Within PET-OMat-S (machine-learned potential), a neutral vacant Te site (next to 3 Sn) in TiSnS₂Te₂ [P3m1, #156] (24-atom cell, chemical potentials of the pure elements) (remark: doubtful: it includes the strain energy of another functional's geometry) is found to have a formation energy of -0.03 eV.

A substitutional Fe atom in metallic rhodium (doped with 12.5% iron) was studied in DFT-PBEsol, where its density of states within about 0.4 eV of the Fermi level equals 1.266 states/eV per atom, its spin polarisation near the Fermi level equals 10.89 %, its net spin moment of the cell equals 3.887 μB and its largest spin moment on one atom equals 3.101 μB.

PtNiTe₂ [R3m, #160] was studied in DFT (LDA), where its lowest optical phonon at the zone centre (negative if imaginary) equals 85.30 cm⁻¹.

A (101̄1) slab of hexagonal GST124 (11.2 Å slab) was studied in DFT-PBE, where its work function equals 4.79 eV.

A Ge atom occupying a P lattice site (next to 4 In) in AlIn₂Ga₂P₅ [I4̄m2, #119] (on 1 of 25 sublattice sites) was studied in DFT-PBE, where its lattice constant a equals 4.007 Å, its lattice constant c equals 28.79 Å, its mean distance from the doped site to its 4 nearest neighbours equals 2.585 Å and its change in volume per atom equals 0.512 %.

Within DFT-PBEsol, a (101̄0) slab of TiCrP [P6̄2m, #189] (11.0 Å slab) (remark: doubtful) is found to have a surface energy of 2.86 J/m².

Within DFT-PBEsol, SrCaOsH6 [F-43m] is found to have a static dielectric constant of 11.3.

Sc₃AlN₄ [Pmmm, #47] was studied in MACE-MPA-0 (machine-learned potential), where its formation energy equals -1.70 eV per atom.

A (1 0 0) slab of YNi₂Si₂ [I4/mmm, #139] (6.0 Å slab) was studied in PW91, where its work function equals 4.21 eV.

aluminium niobate [Pbcn, #60] was studied in DFT-PBEsol, where its hole mass (harmonic mean over directions) equals 1.430 m_e, its shear modulus (Hill average) equals 116.3 GPa, its Young's modulus (Hill average) equals 300.6 GPa, its Poisson's ratio (Hill average) equals 0.293 and its longitudinal speed of sound in a polycrystal equals 8.840 km/s.

A (112̄0) slab of beta-molybdenum diboride [R3̄m, #166] (4.5 Å slab) was studied in DFT-PBEsol, where its mean distance to the nearest neighbour equals 1.886 Å, its distance between the film's outermost nuclei equals 3.096 Å and its shortest distance between two atoms equals 1.660 Å.

Within PBE+D3(BJ), a (1 0 0) slab of InGa₂B₂P₅ [I4̄m2, #119] (7.2 Å slab) is found to have a work function of 4.57 eV.

A (1 1 1) slab of fluorite cadmium(II) fluoride (15.8 Å slab) was studied in DFT (r2SCAN), where its electron affinity equals 4.69 eV. Experimentally, CdF2 (fluorite, Fm-3m) has an electron affinity of 4 eV (single crystal, photoemission yield).

Within PBE+D3(BJ), body-centered cubic metallic lithium is found to have a bulk modulus of 16 GPa. In the lab, it shows a bulk modulus of 11.6 GPa (experimental value quoted from Kittel's table).

A neutral vacant O site (site 1 of 4) in CuH₂AsO₄ [Pna2₁, #33] (32-atom cell, chemical potentials of the pure elements) was studied in SevenNet-l3i5 (machine-learned potential), where its formation energy equals 1.25 eV.

Within DFT (LDA), a (001) film of PtAs2 (about 11 Å thick, with Sb for the outermost As) is found to have a density of states within about 0.2 eV of the Fermi level of 0.448 states/eV per atom.

Within revPBE, a neutral vacant N site (site 2 of 3) in Hf₄TiN₅ [R3̄m, #166] (30-atom cell, chemical potentials of the pure elements) (remark: doubtful: it includes the strain energy of another functional's geometry) is found to have a formation energy of 3.28 eV.

WSiC₂ [R3m, #160] was studied in DFT-PBE, where its density of states within about 0.2 eV of the Fermi level equals 0.402 states/eV per atom, its mean Fermi velocity equals 3.347 10⁵ m/s, its shear modulus (Hill average) equals 115.5 GPa, its Young's modulus (Hill average) equals 294.9 GPa, its elastic constant C11 equals 415.8 GPa and its elastic constant C12 equals 127.0 GPa.

Within rev-vdW-DF2, IrAgSi₂ [Pmn2₁, #31] (remark: doubtful: it includes the strain energy of another functional's geometry) is found to have a formation energy of -0.04 eV per atom.

CuAu-I AlInAs₂ was studied in HSE03, where its calculated band gap equals 1.08 eV.

Within DFT (LDA), a sheet of MoS2 (under +1.2% of biaxial strain in its plane) is found to have an electron affinity of 4.54 eV.

SnCSi₄ [Cm, #8] was studied in DFT (LDA) (remark: doubtful: it includes the strain energy of another functional's geometry), where its formation energy equals 0.45 eV per atom.

A (1 0 0) slab of CrMnB₈ [C2/m, #12] (8.1 Å slab) was studied in DFT-PBE, where its surface energy equals 3.77 J/m².

Ta₃Nb₄VC₅N₃ [Cm, #8] was studied in DFT (r2SCAN), where its formation energy equals -0.67 eV per atom.

A (112̄0) slab of platinum diantimonide [P3̄m1, #164] (5.9 Å slab) was studied in DFT-PBEsol, where its work function equals 4.85 eV.

Within DFT-PBE, a (112̄0) slab of 2H-gallium antimonide (6.6 Å slab) is found to have a surface energy of 0.41 J/m².

A (1 0 0) slab of t-hafnium dioxide (7.2 Å slab) was studied in DFT (LDA), where its electron affinity equals 2.52 eV. Measurements on HfO2 (phase not stated) find an electron affinity of 2.5 eV.

Within MACE-MPA-0 (machine-learned potential), CdPdO₂ [Pmna, #53] is found to have a volume of 14.5 Å³ per atom.

Zn substituting for Bi in a sheet of Bi2Te3 (7.14% Zn) was studied in PBEsol+D3(BJ), where its calculated widest gap near the Fermi level equals 0.993 eV and its calculated gap between filled and empty levels equals 0.000 eV.

Co₄SiGe₃ [R3, #146] was studied in SevenNet-l3i5+D3(BJ) (machine-learned potential), where its volume equals 11.7 Å³ per atom.

Within DFT-PBE, a Fe atom occupying a Zn lattice site in MgCdZn₂O₄ [Amm2, #38] (doped with 25% iron) is found to have a lattice constant a of 3.358 Å, a lattice constant b of 7.995 Å, a lattice constant c of 8.374 Å, a mean distance from the doped site to its 4 nearest neighbours of 1.989 Å and a change in volume per atom of 0.178 %.

A (1 0 1) slab of BaCr₂As₂ [I4/mmm, #139] (3.9 Å slab) was studied in DFT-PBE (remark: not the ground state), where its mean distance to the nearest neighbour equals 2.610 Å, its distance between the film's outermost nuclei equals 2.536 Å and its shortest distance between two atoms equals 2.447 Å.